Computed values

Task: estimate the PBEsol result for SrAg₄AsSb (R3m) (-1.6% uniaxial strain parallel to [0001]).
Answer: a-axis lattice constant 4.613 Å, unit cell dimension c 24.08 Å, theoretical density 8.035 g/cm3, mean NN distance 2.779 Å, shortest As–X distance (X in the first shell) 2.647 Å and maximum first-shell bond length around arsenic 2.715 Å

In the lab, BaTiO3 (Pm-3m) shows a = 3.98 Å (perovskite (E2_1), indexed as cubic perovskite type) and a density of 6.02 g/cm³ (cubic).
Task: estimate the PBEsol result for cubic BaTiO₃.
Answer: a-axis lattice constant 3.984 Å, theoretical density 6.122 g/cm3, mean NN distance 2.157 Å, shortest O–X distance (X in the first shell) 1.992 Å and maximum first-shell bond length around oxygen 1.992 Å

Q: What does PBE+U give for Ba4Cr3O10 (I4/mmm)?
A: The a-axis lattice constant is 3.994 Å and the unit cell dimension c is 29.37 Å.

Q: What does PBEsol give for Ni₄SiGe₃ (Pm) ((100)-plane biaxial strain: +3%)?
A: The a-axis lattice constant is 5.126 Å, the cell length b is 3.501 Å, the unit cell dimension c is 5.871 Å, the theoretical density is 7.578 g/cm3, the mean NN distance is 2.322 Å and the shortest Ge–X distance (X in the first shell) is 2.330 Å.

Q: What does r2SCAN give for PtZnSeTe (P4/mmm) (+1.2% uniaxial strain parallel to [110])?
A: The a-axis lattice constant is 3.882 Å, the unit cell dimension c is 5.437 Å, the theoretical density is 9.467 g/cm3, the mean NN distance is 2.719 Å, the shortest Zn–X distance (X in the first shell) is 2.719 Å and the maximum first-shell bond length around zinc is 2.766 Å.

Task: estimate the PBE result for Mn3Co3S8 (R-3m) (+1.2% biaxial strain in the (0001) plane).
Answer: a-axis lattice constant 6.805 Å, unit cell dimension c 16.49 Å, theoretical density 4.504 g/cm3, mean NN distance 2.215 Å, shortest Mn–X distance (X in the first shell) 2.357 Å and maximum first-shell bond length around manganese 2.364 Å

Task: estimate the PBEsol result for Ta₃WVC₅ (Imm2) ((001)-plane biaxial strain: -1%).
Answer: a-axis lattice constant 3.058 Å, cell length b 4.329 Å, unit cell dimension c 15.58 Å, theoretical density 13.49 g/cm3, mean NN distance 2.154 Å and shortest C–X distance (X in the first shell) 2.126 Å

Q: What does PBE give for Ga₂AlInO₆ (Cm)?
A: The a-axis lattice constant is 12.73 Å, the cell length b is 3.136 Å, the unit cell dimension c is 5.956 Å, the theoretical density is 5.401 g/cm3, the mean NN distance is 1.872 Å and the conventional unit-cell parameter β is 102.8 °.

Task: estimate the PBE+U result for Cr₆WO₁₂ (R3̄).
Answer: a-axis lattice constant 11.39 Å and unit cell dimension c 7.510 Å

Q: What does PBE+D3(BJ) give for In₂SeS (P6₃mc) (at 4 GPa)?
A: The a-axis lattice constant is 3.843 Å, the unit cell dimension c is 15.79 Å, the theoretical density is 5.603 g/cm3, the mean NN distance is 2.557 Å, the shortest S–X distance (X in the first shell) is 2.513 Å and the maximum first-shell bond length around sulfur is 2.513 Å.

Task: estimate the PBE result for In₃AlP₄ (Amm2) (-1% uniaxial strain parallel to [010]).
Answer: a-axis lattice constant 4.130 Å, cell length b 8.179 Å, unit cell dimension c 11.75 Å, theoretical density 4.146 g/cm3, mean NN distance 2.475 Å and shortest Al–X distance (X in the first shell) 2.405 Å

Q: What does PBE give for WTi3Si4 (Pm) (at 5 GPa)?
A: The a-axis lattice constant is 4.920 Å, the cell length b is 3.656 Å, the unit cell dimension c is 6.334 Å, the theoretical density is 6.412 g/cm3, the mean NN distance is 2.454 Å and the shortest Ti–X distance (X in the first shell) is 2.511 Å.

Task: estimate the PBEsol result for Zr₄O₇Te (Pmm2) (-2.4% uniaxial strain parallel to [010]).
Answer: a-axis lattice constant 3.535 Å, cell length b 3.678 Å, unit cell dimension c 12.81 Å, theoretical density 6.027 g/cm3, mean NN distance 2.100 Å and shortest O–X distance (X in the first shell) 1.984 Å

Task: estimate the PBEsol result for Ga₂AlBN₄ (R3m).
Answer: a-axis lattice constant 3.022 Å, unit cell dimension c 29.66 Å, theoretical density 4.953 g/cm3 and mean NN distance 1.776 Å

Q: What does PBEsol give for CaIn2Si2 (P4mm)?
A: The a-axis lattice constant is 4.349 Å, the unit cell dimension c is 7.154 Å, the theoretical density is 3.999 g/cm3 and the mean NN distance is 2.774 Å.

As measured, unstrained AuAl2 (C1, Fm-3m) has a density of 7.5 g/cm³. As measured, unstrained AuAl2 (face-centred cubic, Fm-3m) has a = 6 Å.
Q: What does r2SCAN give for purple gold (AuAl₂) (+1% uniaxial strain parallel to [111])?
A: The a-axis lattice constant is 6.019 Å, the theoretical density is 7.646 g/cm3, the mean NN distance is 2.603 Å, the shortest Al–X distance (X in the first shell) is 2.603 Å, the maximum first-shell bond length around aluminum is 2.615 Å and the mean lateral strain ε_lat is -0.290 %.

Q: What does PBE give for VW₂GeSi₅ (I4mm)?
A: The a-axis lattice constant is 3.220 Å, the unit cell dimension c is 23.80 Å, the theoretical density is 8.504 g/cm3 and the mean NN distance is 2.597 Å.

Q: What does rev-vdW-DF2 give for MoReSe4 (P-6m2) (at 4.5 GPa)?
A: The a-axis lattice constant is 3.232 Å, the unit cell dimension c is 12.42 Å, the theoretical density is 8.838 g/cm3, the mean NN distance is 2.524 Å, the shortest Se–X distance (X in the first shell) is 2.521 Å and the maximum first-shell bond length around selenium is 2.527 Å.

Task: estimate the PBE+D3(BJ) result for Hf₄ZrSe₁₀ (P3̄m1) ((0001)-plane biaxial strain: +1.2%).
Answer: a-axis lattice constant 3.767 Å, unit cell dimension c 30.19 Å, theoretical density 7.138 g/cm3, mean NN distance 2.680 Å, shortest Hf–X distance (X in the first shell) 2.677 Å and maximum first-shell bond length around hafnium 2.677 Å

Task: estimate the PBEsol result for LaYAl₂O₆ (I4̄2m) ((001)-plane biaxial strain: +1.6%).
Answer: a-axis lattice constant 5.341 Å, unit cell dimension c 7.455 Å, theoretical density 5.898 g/cm3, mean NN distance 1.996 Å, shortest O–X distance (X in the first shell) 1.864 Å and maximum first-shell bond length around oxygen 1.928 Å

As measured, TiSi (Pnma) has a = 6.55, b = 3.64, c = 4.99 Å (published cell of synthetic TiSi, on the paper's own axes) and a density of 4.32 g/cm³ (orthorhombic, theoretical density).
Task: estimate the LDA result for FeB-type TiSi (Pnma).
Answer: a-axis lattice constant 6.408 Å, cell length b 3.594 Å, unit cell dimension c 4.929 Å, theoretical density 4.445 g/cm3 and mean NN distance 2.450 Å

Task: estimate the PBE+D3(BJ) result for MoReS₃Se (P3m1) ((0001)-plane biaxial strain: -0.5%).
Answer: a-axis lattice constant 3.118 Å, unit cell dimension c 12.38 Å, theoretical density 7.290 g/cm3, mean NN distance 2.416 Å, shortest Re–X distance (X in the first shell) 2.362 Å and maximum first-shell bond length around rhenium 2.586 Å

Q: What does PBE give for TaVO₅ (C2/m) ((001)-plane biaxial strain: +2%)?
A: The a-axis lattice constant is 8.312 Å, the cell length b is 6.668 Å, the unit cell dimension c is 8.475 Å, the theoretical density is 4.454 g/cm3, the mean NN distance is 1.797 Å and the shortest Ta–X distance (X in the first shell) is 1.845 Å.

Task: estimate the PBE result for Mg₃Hg₃Se₅S (Cm) ((001)-plane biaxial strain: +1.5%).
Answer: a-axis lattice constant 7.591 Å, cell length b 13.15 Å, unit cell dimension c 7.328 Å, theoretical density 5.326 g/cm3, mean NN distance 2.590 Å and shortest Mg–X distance (X in the first shell) 2.479 Å

Task: estimate the r2SCAN result for In₂AlAs₃ (Pm) (-1.2% uniaxial strain parallel to [100]).
Answer: a-axis lattice constant 7.211 Å, cell length b 4.231 Å, unit cell dimension c 10.34 Å, theoretical density 5.067 g/cm3, mean NN distance 2.530 Å and shortest In–X distance (X in the first shell) 2.587 Å

Measurements on SiC (α (hexagonal), P63mc) find a density of 3.21 g/cm³.
Task: estimate the PBE result for SiC (P3m1).
Answer: a-axis lattice constant 3.099 Å, unit cell dimension c 7.871 Å, theoretical density 3.051 g/cm3 and mean NN distance 1.807 Å

Q: What does PBEsol give for ZrTiSiGe (Pm) ((001)-plane biaxial strain: +0.75%)?
A: The a-axis lattice constant is 5.231 Å, the cell length b is 3.775 Å, the unit cell dimension c is 6.750 Å, the theoretical density is 5.977 g/cm3, the mean NN distance is 2.589 Å and the shortest Zr–X distance (X in the first shell) is 2.671 Å.

In the lab, unstrained VSe2 (C6, P-3m1) shows a = 3.356, c = 6.15 Å.
Q: What does PBE+D3(BJ) give for VSe₂ (P3̄m1) ((0001)-plane biaxial strain: +1.5%)?
A: The a-axis lattice constant is 3.342 Å, the unit cell dimension c is 5.913 Å, the theoretical density is 6.064 g/cm3, the mean NN distance is 2.478 Å, the shortest Se–X distance (X in the first shell) is 2.478 Å and the maximum first-shell bond length around selenium is 2.478 Å.

Task: estimate the r2SCAN result for Pb₂HfSnO₆ (P4/mmm) (at 15 GPa).
Answer: a-axis lattice constant 4.012 Å, unit cell dimension c 7.972 Å, theoretical density 10.45 g/cm3, mean NN distance 2.160 Å, shortest Hf–X distance (X in the first shell) 2.006 Å and maximum first-shell bond length around hafnium 2.007 Å

Task: estimate the rev-vdW-DF2 result for Mn₂Ge₂Se₃Te (Pm).
Answer: a-axis lattice constant 3.987 Å, cell length b 3.948 Å, unit cell dimension c 11.27 Å, theoretical density 5.797 g/cm3, mean NN distance 2.679 Å and conventional unit-cell parameter β 90.54 °

Task: estimate the PBE result for TiV₂NbO₈ (C2/m).
Answer: a-axis lattice constant 9.347 Å, cell length b 5.925 Å, unit cell dimension c 4.674 Å, theoretical density 4.756 g/cm3, mean NN distance 1.964 Å and conventional unit-cell parameter β 90.34 °

In the lab, HfO2 (phase not stated) shows a density of 10 g/cm³.
Q: What does PBEsol give for t-HfO₂?
A: The a-axis lattice constant is 3.552 Å, the unit cell dimension c is 5.131 Å, the theoretical density is 10.80 g/cm3, the mean NN distance is 2.057 Å and the shortest distance between hafnium and a neighbouring atom is 2.057 Å.